Eu3In4Ge (space group I4/mcm) / PBE+U / lattice constant a 8.758 Å / c lattice constant 12.51 Å
In4NPAs2 (space group R3m) / PBEsol / atomic volume 24 Å^3/atom
Co2PtNi9 (space group P4/mmm) / PET-OMat-S (machine-learned potential) / elastic stiffness coefficient c44 126.0 GPa
GeBi3SbTe7 (space group P3m1) / LDA (remark: doubtful: the gap is so narrow that the bands may be inverted) / harmonic average of the effective mass of holes over crystal directions 0.057 mₑ
GeSi3O8 (space group C2), uniaxial strain ∥ [010]: -0.8% / r2SCAN / harmonic average of the effective mass of holes over crystal directions 2.420 mₑ / E_strain 0.279 meV/atom / uniaxial stress σ (positive in tension) -0.389 GPa
W2Mo2Ge3Si5 (space group Amm2) / RPBE / theoretical bandgap energy 0.0 eV
In3Ga3N4Sb2 (space group Cm), under biaxial strain of +3% in the (100) plane / PBEsol / lattice constant a 12.51 Å / lattice parameter b 3.574 Å / c lattice constant 10.55 Å / crystallographic density Dx 6.417 g/cm3 / mean nearest-neighbour (NN) spacing 2.138 Å / d_min(In–first shell) 2.143 Å
K3As (tripotassium arsenide) (space group P63/mmc) / PBEsol0 / theoretical direct band gap 1.438 eV
Sn2SeTe, sheet, isotropic in-plane strain of +2% / r2SCAN (remark: doubtful) / CBM effective mass 0.11 mₑ
chalcopyrite magnesium silicon nitride, under biaxial strain of +1.5% in the (001) plane / PBE / static dielectric constant 9 [experiment: unstrained MgSiN2 (Pna21): static permittivity 10 (powder)]
V2WMoS8 (space group P-6m2) / PBE+D3(BJ) / atomic volume 17 Å^3/atom
PtNi4Zn5 (space group C2/m), uniaxial strain ∥ [100]: -1.5% / PBE / uniaxial stress σ (positive in tension) -1.610 GPa
TlPbI3 (thallium lead triiodide) (space group Pm-3m) / PET-MAD-S 1.6 (machine-learned potential) / arithmetic mean of the Voigt and Reuss shear moduli 5.58 GPa / Young's modulus (Voigt–Reuss–Hill average) 15.10 GPa / elastic stiffness coefficient c11 42.38 GPa / elastic stiffness coefficient c12 4.62 GPa / elastic stiffness coefficient c44 1.66 GPa / Hill-averaged Poisson ratio 0.354
Mn4SeTe3 (space group P4mm), +1% biaxial strain in the (001) plane, other dimensions held / LDA / magnetization M 0.0 μB per atom
InAlAsSb (space group P3m1) / HSE06 / theoretical direct band gap 0.473 eV
In2GaP3 (space group P3m1) / PET-MAD-S 1.6 (machine-learned potential) / atomic volume 24 Å^3/atom
EuSrTi2O6 (space group P4/mmm) / PBEsol / magnetization M 0.7 μB per atom
1T-VS2 (space group P-3m1), on the lattice of TaS2 / PBE+D3(BJ) / lowest q = 0 optical phonon frequency ν_opt (minus sign if imaginary) 79.99 cm⁻¹
Ta2W2MoN5 (space group P3m1), +2.4% biaxial strain in the (0001) plane / PBE (remark: doubtful: the k-mesh, or the interpolation on it, may be too coarse) / density of states N(E) averaged over approximately EF ± 0.2 eV 0.418 states/eV per atom
PdPb4 (space group Ccce) / PBE (remark: doubtful) / density of states N(E) averaged over approximately EF ± 0.2 eV 0.506 states/eV per atom
TiSO5 (space group Pnma) / HSE06 / theoretical bandgap energy 3.6 eV
Zr3CN2 (space group C2/m), ordered C2/m structure with 50% unlike-atom pairs / LDA (remark: doubtful: it includes the strain energy of another functional's geometry) / energy difference ΔE with respect to the C2/m arrangement having 44% dissimilar-atom pairs -0.357 meV/atom
PdNi6 (space group Immm) / PET-OMat-S (machine-learned potential) / arithmetic mean of the Voigt and Reuss shear moduli 81.80 GPa / Young's modulus (Voigt–Reuss–Hill average) 215.3 GPa / Hill-averaged Poisson ratio 0.316 / polycrystalline longitudinal sound velocity 5.665 km/s / polycrystalline transverse sound velocity 2.939 km/s / θD^el 434.1 K
MnP-type iron monoarsenide / rSCAN / theoretical bandgap energy 0.0 eV [experiment: band gap 0 eV (metallic, no gap)]